1. Zr3Te4 in R-3m, no. 166: rev-vdW-DF2 calculated band gap 0.00 eV
2. CsLaSTe in R3m, no. 160, -1.2% biaxial strain parallel to (0001): r²SCAN calculated band gap 1.88 eV
3. CuAu-ordered Ga2PAs, -1% biaxial strain parallel to (001): GW (G0W0 from PBE) calculated band gap 1.62 eV; vs measured: unstrained Ga2PAs (alloy, F-43m): band gap = 2.0 eV (300 K)
4. Mo2Al3 in I4/mmm, no. 139, +1.2% biaxial strain parallel to (001): HSE06 calculated band gap 0.00 eV